{"compound": "Ga2Al2AsSb3", "space_group": "P3m1", "method": "PET-OMat-S (machine-learned potential)", "bulk modulus [GPa]": 48}
{"compound": "CsLaS2O8", "space_group": "P-3m1", "method": "SevenNet-0 (machine-learned potential)", "bulk modulus [GPa]": 22}
{"compound": "MoRu3Al2", "space_group": "Cmmm", "method": "PET-OMat-S (machine-learned potential)", "bulk modulus [GPa]": 220}
{"compound": "KCuS", "space_group": "P-6m2", "method": "SG4", "bulk modulus [GPa]": 47}
{"compound": "KBaTa2O6", "space_group": "Fm-3m", "method": "HSE06 hybrid DFT", "bulk modulus [GPa]": 206}
{"compound": "MoSi2-type Zr2Pd", "method": "DFT (PBEsol)", "bulk modulus [GPa]": 135}
{"compound": "ZnTlAlSeS2Te", "space_group": "P1", "method": "PET-OMat-S (machine-learned potential)", "bulk modulus [GPa]": 31}
{"compound": "Pd3Pt3Ag2", "space_group": "P2/m", "method": "PET-OMAD-S (machine-learned potential)", "bulk modulus [GPa]": 195}
{"compound": "K3Sb", "space_group": "P63/mmc", "method": "PET-OMAD-S (machine-learned potential)", "bulk modulus [GPa]": 12}
{"compound": "AgBS2", "space_group": "C2/m", "method": "DFT (PBEsol)", "bulk modulus [GPa]": 55}
{"compound": "Lu2C3N6", "space_group": "C2/m", "method": "DFT (PBEsol)", "bulk modulus [GPa]": 117}
{"compound": "RbCs5P2", "space_group": "P3m1", "method": "PET-OMat-S (machine-learned potential)", "bulk modulus [GPa]": 10}
{"compound": "MgTaZn2", "space_group": "Fm-3m", "method": "HSE06 hybrid DFT", "bulk modulus [GPa]": 103}
{"compound": "Rh3PdGa2", "space_group": "P2/m", "method": "SevenNet-l3i5 (machine-learned potential)", "bulk modulus [GPa]": 183}
{"compound": "K2GaBiO4", "space_group": "P2/m", "method": "DFT (PBEsol)", "bulk modulus [GPa]": 90}
{"compound": "IrIn2", "space_group": "P4/mmm", "method": "AM05", "bulk modulus [GPa]": 112}
{"compound": "Hf3Se2Te4", "space_group": "P-3m1", "method": "rVV10", "bulk modulus [GPa]": 31}
{"compound": "Ti3MoWAl", "space_group": "I4/mmm", "method": "PET-OMat-S (machine-learned potential)", "bulk modulus [GPa]": 141}
{"compound": "CaTaO3", "space_group": "P4/mbm", "method": "DFT (PBEsol)", "bulk modulus [GPa]": 182}
{"compound": "Y3Fe2Hg", "space_group": "P4/mmm", "method": "DFT (PBEsol)", "remark": "not the ground state", "bulk modulus [GPa]": 69}
{"compound": "Mg2CdZnO4", "space_group": "Cm", "method": "DFT (PBEsol)", "bulk modulus [GPa]": 118}
{"compound": "K2Al2P2S", "space_group": "C2/m", "method": "PET-OMat-S (machine-learned potential)", "bulk modulus [GPa]": 32}
{"compound": "Ag2HgSiSeTe3", "space_group": "Cm", "method": "DFT (PBEsol)", "bulk modulus [GPa]": 42}
{"compound": "gold(III) phosphate (AuPO4)", "space_group": "I-4", "method": "DFT (PBEsol)", "bulk modulus [GPa]": 61}
{"compound": "BaMgC2O6", "space_group": "R-3", "method": "MACE-MPA-0+D3(BJ) (machine-learned potential)", "bulk modulus [GPa]": 70, "experiment": "BaMgC2O6 (R-3c): bulk modulus = 66.2 GPa (single crystal, single-crystal X-ray diffraction in a diamond-anvil cell)"}
{"compound": "Ca3SnPb2Te6", "space_group": "C2/m", "method": "DFT (PBEsol)", "bulk modulus [GPa]": 43}
{"compound": "LaMn2AlGaB", "space_group": "P4mm", "method": "r2SCAN meta-GGA", "remark": "doubtful", "bulk modulus [GPa]": 93}
{"compound": "As4O7", "space_group": "P-1", "method": "MACE-MPA-0+D3(BJ) (machine-learned potential)", "bulk modulus [GPa]": 34}
{"compound": "Ir2Si", "space_group": "Fm-3m", "method": "PET-OMAD-S (machine-learned potential)", "bulk modulus [GPa]": 268}
{"compound": "Cd2Hg3SSeTe3", "space_group": "Cm", "method": "SevenNet-0 (machine-learned potential)", "bulk modulus [GPa]": 35}
{"compound": "VWMo2Si8", "space_group": "P4/mmm", "method": "DFT (PBEsol)", "bulk modulus [GPa]": 214}
{"compound": "Sn2Ge5Pb", "space_group": "R3m", "method": "PET-MAD-S 1.6 (machine-learned potential)", "bulk modulus [GPa]": 49}